Simulation summary

- AlO(OH) (space group Pmn21): B3LYP polycrystalline shear modulus G 124 GPa, Young's modulus (isotropic average) 286 GPa, isotropic Poisson's ratio 0.158, single-crystal elastic constant C11 426 GPa, single-crystal elastic constant C12 73.7 GPa, single-crystal elastic constant C13 113 GPa [measured: shear modulus 145.2 GPa (single crystal, Brillouin scattering)]
- α-Ta: r2SCAN+D4 polycrystalline shear modulus G 67.2 GPa, Young's modulus (isotropic average) 182 GPa, isotropic Poisson's ratio 0.353, single-crystal elastic constant C11 278 GPa, single-crystal elastic constant C12 169 GPa, single-crystal elastic constant C13 169 GPa [measured: shear modulus 68.9 GPa, Young's modulus 185 GPa (annealed), Poisson's ratio 0.35 (body-centered cubic), C11 260.9 GPa (single crystal, 298 K), C12 160.9 GPa (single crystal, 298 K, ultrasonic pulse superposition)]
- CsCl-type CdTm (space group Pm-3m): revTPSS polycrystalline shear modulus G 32.4 GPa, Young's modulus (isotropic average) 83.9 GPa, isotropic Poisson's ratio 0.296, single-crystal elastic constant C11 88.8 GPa, single-crystal elastic constant C12 58.6 GPa, single-crystal elastic constant C13 58.6 GPa
- ZnAl2O4 spinel (space group Fd-3m): rVV10 polycrystalline shear modulus G 100 GPa, Young's modulus (isotropic average) 256 GPa, isotropic Poisson's ratio 0.275, single-crystal elastic constant C11 274 GPa, single-crystal elastic constant C12 147 GPa, single-crystal elastic constant C13 147 GPa [measured: shear modulus 95.1 GPa (gahnite, Voigt-Reuss-Hill average, Brillouin scattering), Young's modulus 230 GPa (ceramic), C11 295 GPa (spinel, single crystal, 298 K, Brillouin scattering), C12 163 GPa (spinel, single crystal, 298 K, Brillouin scattering)]
- scheelite-type WPbO4: HSE06+D3 (remark: D3 may have made this false) polycrystalline shear modulus G 27.7 GPa, Young's modulus (isotropic average) 73.9 GPa, isotropic Poisson's ratio 0.333, single-crystal elastic constant C11 116 GPa, single-crystal elastic constant C12 70.8 GPa, single-crystal elastic constant C13 50.6 GPa
- Ni2LuB2C (space group I4/mmm): HSEsol polycrystalline shear modulus G 79.6 GPa, Young's modulus (isotropic average) 212 GPa, isotropic Poisson's ratio 0.333, single-crystal elastic constant C11 305 GPa, single-crystal elastic constant C12 171 GPa, single-crystal elastic constant C13 164 GPa [measured: C11 293.9 GPa (77 K, ultrasonic phase method), C12 163.4 GPa (77 K, ultrasonic phase method)]
- β-AgI: PBE0 polycrystalline shear modulus G 5.67 GPa, Young's modulus (isotropic average) 15.9 GPa, isotropic Poisson's ratio 0.398, single-crystal elastic constant C11 33.6 GPa, single-crystal elastic constant C12 23.0 GPa, single-crystal elastic constant C13 20.5 GPa [measured: shear modulus 4.4 GPa (β), Young's modulus 12 GPa (β), Poisson's ratio 0.4 (β), C11 29.3 GPa (wurtzite, 298 K), C12 21.3 GPa (295 K), C13 19.6 GPa (wurtzite, 298 K)]
- A15 V3Si (space group Pm-3n): rVV10 polycrystalline shear modulus G 57.4 GPa, Young's modulus (isotropic average) 157 GPa, isotropic Poisson's ratio 0.367, single-crystal elastic constant C11 257 GPa, single-crystal elastic constant C12 168 GPa, single-crystal elastic constant C13 168 GPa [measured: Young's modulus 213 GPa (ultrasonic), Poisson's ratio 0.298, C11 233.6 GPa (single crystal, 77 K, ultrasonic), C12 151 GPa (single crystal, 77 K, ultrasonic)]
- rock-salt LiCl: vdW-DF2 polycrystalline shear modulus G 19.6 GPa, Young's modulus (isotropic average) 49.0 GPa, isotropic Poisson's ratio 0.250, single-crystal elastic constant C11 49.9 GPa, single-crystal elastic constant C12 24.0 GPa, single-crystal elastic constant C13 24.0 GPa [measured: shear modulus 19.23 GPa (NaCl structure, polycrystal, 298 K, Voigt-Reuss-Hill average of single-crystal constants, from single-crystal elastic constants), Young's modulus 47.97 GPa (NaCl structure, polycrystal, 298 K, Voigt-Reuss-Hill average of single-crystal constants, from single-crystal elastic constants), Poisson's ratio 0.248 (rock salt, 295 K, Hill average of single-crystal constants, ultrasonic pulse), C11 49.27 GPa (B1, single crystal, 298 K, adiabatic), C12 23.1 GPa (single crystal, 300 K)]
- fluorite-type SrCl2: MS2 polycrystalline shear modulus G 15.2 GPa, Young's modulus (isotropic average) 40.2 GPa, isotropic Poisson's ratio 0.325, single-crystal elastic constant C11 75.0 GPa, single-crystal elastic constant C12 20.0 GPa, single-crystal elastic constant C13 20.0 GPa [measured: shear modulus 16.1 GPa (fluorite), Poisson's ratio 0.313 (fluorite, single crystal, 300 K, isotropic Hill average from single-crystal elastic constants, ultrasonic pulse), C11 70.2 GPa, C12 16.4 GPa]
- TiBaSi3O9 (space group P-6c2): r2SCAN polycrystalline shear modulus G 61.6 GPa, Young's modulus (isotropic average) 158 GPa, isotropic Poisson's ratio 0.281, single-crystal elastic constant C11 196 GPa, single-crystal elastic constant C12 68.8 GPa, single-crystal elastic constant C13 83.5 GPa
- pyrochlore Ti2Y2O7: BEEF-vdW polycrystalline shear modulus G 98.7 GPa, Young's modulus (isotropic average) 250 GPa, isotropic Poisson's ratio 0.269, single-crystal elastic constant C11 327 GPa, single-crystal elastic constant C12 107 GPa, single-crystal elastic constant C13 107 GPa [measured: C11 329.5 GPa (single crystal, resonant ultrasound spectroscopy)]
- brownmillerite Co2Sr2O5 (space group Ima2): r2SCAN+D4 polycrystalline shear modulus G 47.5 GPa, Young's modulus (isotropic average) 124 GPa, isotropic Poisson's ratio 0.311, single-crystal elastic constant C11 153 GPa, single-crystal elastic constant C12 91.2 GPa, single-crystal elastic constant C13 74.9 GPa
- B1 ZrN: vdW-DF-cx polycrystalline shear modulus G 157 GPa, Young's modulus (isotropic average) 395 GPa, isotropic Poisson's ratio 0.254, single-crystal elastic constant C11 583 GPa, single-crystal elastic constant C12 110 GPa, single-crystal elastic constant C13 110 GPa [measured: shear modulus 159 GPa (NaCl type), Young's modulus 510 GPa (fcc), Poisson's ratio 0.25, C11 471 GPa (295 K, neutron scattering), C12 88 GPa (295 K, neutron scattering)]
- filled skutterudite Ru4LaP12: r2SCAN0 polycrystalline shear modulus G 120 GPa, Young's modulus (isotropic average) 297 GPa, isotropic Poisson's ratio 0.241, single-crystal elastic constant C11 341 GPa, single-crystal elastic constant C12 116 GPa, single-crystal elastic constant C13 116 GPa
- cubic GaSb: B3LYP polycrystalline shear modulus G 33.1 GPa, Young's modulus (isotropic average) 79.6 GPa, isotropic Poisson's ratio 0.201, single-crystal elastic constant C11 76.5 GPa, single-crystal elastic constant C12 28.3 GPa, single-crystal elastic constant C13 28.3 GPa [measured: shear modulus 34 GPa (polycrystal, 298 K), Young's modulus 76 GPa (sphalerite), Poisson's ratio 0.248 (isotropic average of measured elastic constants), C11 88.34 GPa (cubic), C12 40.26 GPa (zincblende, 298 K)]